GGA-PBEsol run on GaScAl2O6 [R3], -2.25% biaxial strain in the (0001) plane finished: strain along the (0001) plane normal = 1.679 %
DFT-LDA run on manganese bismuth [P63/mmc], P = 3 GPa finished: atomic volume = 19.6 A^3/atom; vs experiment: MnBi (P63/mmc) at ambient pressure: volume = 24.50 Å³/atom (diffraction)
WC run on magnesium zinc chloride Mg2ZnCl6 [C2/m] finished: theoretical electronic band gap = 4.53 eV
GGA-PBE run on Zr2Mo3Co [P63/mmc] finished: magnetic moment = 0.00 μB per atom
PET-MAD-S 1.6 (machine-learned potential) run on tantalum niobium nitride TaNbN2 [P3m1] (remark: without LO-TO splitting) finished: ω_max(Γ) = 700 cm^-1
GGA-PBE run on fcc iron (remark: not the ground state; doubtful) finished: compression modulus = 212 GPa; vs experiment: bulk modulus = 127 GPa (fcc, zero-pressure value from linear pressure fit, synchrotron X-ray diffraction)
HSE06@PBE run on LiBeP [P4/nmm] finished: theoretical minimum direct band gap = 2.283 eV
GGA-PBEsol run on molybdenum diselenide, 2D form finished: softest optical mode frequency at q = 0 (negative if unstable) = 167.5 cm^-1
GGA-PBEsol run on Cd4Hg4Te7Se [P3m1] finished: unit-cell edge length a = 9.126 angstrom, c = 7.476 angstrom, crystallographic density Dx = 6.850 g/cm³, avg. NN distance rNN = 2.765 angstrom
GGA-PBEsol run on TiSn3S4Te4 [C2/m], +1.8% shear strain between [100] and [010] finished: theoretical electronic band gap = 0.00 eV
GGA-PBE run on Mg4Hf2SnSiN8 [P1] finished: atomic volume = 13.3 A^3/atom
SevenNet-l3i5 (machine-learned potential) run on Sc2AlPAs2 [P-6m2] (remark: doubtful: it relaxed to a cell whose proportions differ from the given one's by over 8%) finished: stiffness matrix element C11 = 72.20 GPa, stiffness matrix element C12 = 63.88 GPa, stiffness matrix element C13 = 0.36 GPa, stiffness matrix element C33 = 1.60 GPa, stiffness matrix element C44 = 0.00 GPa
GGA-PBEsol run on Cd2STe [C2/m] (remark: doubtful) finished: DOS near EF (about ±0.4 eV) = 0.204 states/eV per atom
GGA-PBEsol run on yttrium indium scandium oxide YInSc2O6 [R32] finished: electron effective mass = 0.42 m₀
GGA-PBE run on tungsten molybdenum nitride WMoN2 [P3m1], (0001) plane strained biaxially by -2% finished: DOS near EF (about ±0.2 eV) = 0.351 states/eV per atom, E_strain = 19.86 meV atom⁻¹, direction-averaged in-plane stress σip (positive for tension) = -15.93 GPa
GFN1-xTB (tight binding) run on Si2GeN4 [P21/m], uniaxial strain ∥ [100]: -2% finished: direction-averaged hole mass mh (harmonic mean) = 2.131 m₀, E_strain = 2.550 meV atom⁻¹, axial stress under uniaxial loading (tensile positive) = -3.387 GPa